Simulation summary

crystal; symmetry; case; theory; remark; result; experiment
Sr2IrPt3Ge4; P-4m2; neutral Sr interstitial, 30-atom cell, from the pure elements; r²SCAN+SOC; doubtful: it includes the strain energy of another functional's geometry; E_form 4.2 eV; -
TiSe; Pnma; -; GGA-PBEsol; -; density of states within about 0.2 eV of the Fermi energy 0.544 states/eV per atom; -
Tl2SiSe3; P-1; I substituting for Se (site 3 of 3), 16.7% I; r²SCAN; -; "lattice parameter a 7.098 angstrom; b-axis lattice constant 7.132 angstrom; unit cell dimension c 9.108 angstrom; avg. dopant–NN distance (2 neighbors) 2.754 angstrom; change in cell volume per atom 5.929 %"; -
Bi2CaF8; I4/mmm; -; GGA-PBEsol; without LO-TO splitting; highest optical phonon frequency at Γ 430 cm^-1; -
P2Se6Sn3; P-3; -; GGA-PBEsol; -; "elastic constant C44 17.96 GPa; Voigt-Reuss-Hill Poisson ratio ν_VRH 0.381; speed of sound (longitudinal, polycrystalline) 3.159 km/s; S-wave velocity of the polycrystalline material 1.387 km/s; Debye temperature ΘD from the average sound velocity 156.5 K"; -
Al4InN5; I-4; Ge at the N position (next to 3 Al and 1 In), substituted fraction x = 1/20; r²SCAN; -; "net magnetic moment of the simulation cell (spin only) 1 μ_B; maximum local spin moment 0.232 μ_B"; -
θ-Al2O3; -; Au at the Al position (6-fold site), substituted fraction x = 1/12; DD-RSH-CAM; -; theoretical gap between the highest occupied and lowest unoccupied levels 5.248 eV; -
N5NbY4; I4; -; GGA-PBEsol; -; incompressibility 168 GPa; -
AuRh2Y4; R-3m; (10-11) surface plane, slab thickness = 4.1 Å; BEEF-vdW; -; workfunction 2.6 eV; -
PTeU; I4/mmm; -; GGA-PBEsol; -; "density of states within about 0.4 eV of the Fermi energy 2.010 states/eV per atom; spin polarisation of the electronic states near the Fermi level 62.58 %; maximum local spin moment 1.319 μ_B"; ordered moment = 1.44 μB (for U, at liquid helium temperature, by neutron diffraction)
Br4Li2Mn; Cmmm; Cl at the Br position (5-fold site), substituted fraction x = 1/16; GGA-PBEsol; -; "net magnetic moment of the simulation cell (spin only) 20 μ_B; maximum local spin moment 4.476 μ_B"; -
CaPd4P2; P42/mnm; Sc substituting for Ca, 1 in 4; r²SCAN+SOC; -; density of states within about 0.4 eV of the Fermi energy 0.509 states/eV per atom; -
Mg5Rh6Si; Cmmm; -; r²SCAN; -; volume per atom 14 Å³/atom; -
Ti4InSnC2; P-6m2; (11-20) surface, 4.7 Å film; HSE; doubtful: it includes the strain energy of another functional's geometry; surface formation energy 2.3 J/m2; -
CoLaP2Pd; P4/nmm; (110) surface plane, slab thickness = 8.2 Å; r²SCAN+rVV10; -; workfunction 4.0 eV; -
C15 Co2Ti; -; Sc at the Co position, substituted fraction x = 1/16; r²SCAN; -; ΔE_sub 1.2 eV; -
AsGa2P; P1; neutral As vacancy defect (site 1 of 4), 32-atom simulation cell; HSE; -; "theoretical largest gap near EF 0.804 eV; theoretical gap between the highest occupied and lowest unoccupied levels 0.000 eV"; undoped GaP0.5As0.5 (alloy, F-43m): band gap = 2.05 eV
Cu3Nb4; Cmmm; Ta at the Nb position (15-fold site), substituted fraction x = 1/16; optPBE-vdW; doubtful: it includes the strain energy of another functional's geometry; ΔE_sub 0.0 eV; -
HfO8Ti2W; -; slab model of the (100) surface, t_film ≈ 10 Å, surface ∥ parent {100}_tet, S replacing the outermost O; HSE; -; magnetic moment 0.2 μ_B/atom; -
Cl2GeY2; -; neutral Cl on the Ge site in a sheet, pure-element reservoirs, 45-atom supercell; vdW-DF3-opt1; doubtful: it includes the strain energy of another functional's geometry; E_form -1.4 eV; -
BiLa2N; P4/nmm; (100) surface plane, slab thickness = 4.8 Å; r²SCAN; -; VBM depth below vacuum 3.2 eV; -
MnPt2Zr; I4/mmm; (100) surface plane, slab thickness = 10.0 Å; r²SCAN; -; "average nearest-neighbour interatomic distance 2.770 angstrom; extent of the slab's atomic coordinates along the surface normal 8.921 angstrom; smallest interatomic separation 2.672 angstrom"; -
AgTeI; C2/m; (010) surface, 6.3 Å film; SOGGA; doubtful: it includes the strain energy of another functional's geometry; surface formation energy 0.4 J/m2; -
Fe2La2O3S2; I4/mmm; (100) surface plane, slab thickness = 5.9 Å; HSE; -; maximum local spin moment 3.363 μ_B; -